First-principles data

We ran PBE on Hf4S5Se2Te in Cm and found that its volume per atom is 25.1 Å³ per atom. We ran rev-vdW-DF2 on hexagonal boron nitride (BN) in P6̄m2 and found that its volume per atom is 8.8 Å³ per atom. In the lab, BN (F-43m) shows a volume of 5.91 Å³/atom (diffraction).